Simulation summary

PBEsol run on TiSiC2 (P63mc), at 10 GPa finished: mean atomic volume = 11.0 Å3/atom
HSE06 run on Ba5SSe4 (Immm), +1.6% uniaxial strain along [010] finished: computed direct gap Eg,dir = 2.996 eV
HISS run on Zr3N2 (R-3m) finished: mean atomic volume = 14.3 Å3/atom
PET-OMat-S (machine-learned potential) run on LaAu4 (I4/mmm) finished: Hill-averaged shear modulus GH = 13.23 GPa, Hill Young's modulus EH = 37.93 GPa, elastic stiffness coefficient c11 = 128.1 GPa, elastic stiffness coefficient c12 = 89.30 GPa, elastic stiffness coefficient c13 = 74.41 GPa, elastic stiffness coefficient c33 = 127.1 GPa
PBEsol run on Mg3Hg5S6Se2 (P3m1) (remark: without LO-TO splitting) finished: highest-frequency Γ mode without LO–TO splitting = 372 cm^-1
r²SCAN run on Ba4PBiO (I4mm), +0.75% shear strain between [100] and [001] finished: computed VBM–CBM gap = 0.90 eV
PBEsol run on Mg3Al2O6 (R3m) finished: static relative permittivity = 10.1
LDA run on RuCuAl (Cmcm) finished: mean atomic volume = 12.7 Å3/atom
MS2 run on La2CuZnSi2 (P-6m2) (remark: doubtful: it includes the strain energy of another functional's geometry) finished: formation energy per atom = -0.56 eV/atom
HSE06 run on LaScCu2 (P4/mmm), on the lattice of LaScZn2 finished: computed VBM–CBM gap = 0.00 eV
r²SCAN run on HfZr3Pd2 (P4mm) finished: density of states within about 0.2 eV of the Fermi energy = 0.660 states/eV per atom
TASK run on Cd2Mg2SeTe3 (Pmm2) finished: electron effective mass = 0.22 m_0
MS-PBEl run on orthorhombic-I HfO2 (Pbca) finished: mean atomic volume = 11.0 Å3/atom [measured: volume = 11.04 Å³/atom (diffraction)]
MACE-MPA-0 (machine-learned potential) run on KNa4CuO2Se (P4/mmm) finished: mean atomic volume = 21.9 Å3/atom
r2SCAN+D3(BJ) run on BiIn2SbTe6 (Pm), +3% biaxial strain in the (001) plane finished: computed VBM–CBM gap = 0.33 eV
TM run on MgCdSe2 (P-4m2), -1.2% biaxial strain in the (001) plane finished: mean atomic volume = 27.0 Å3/atom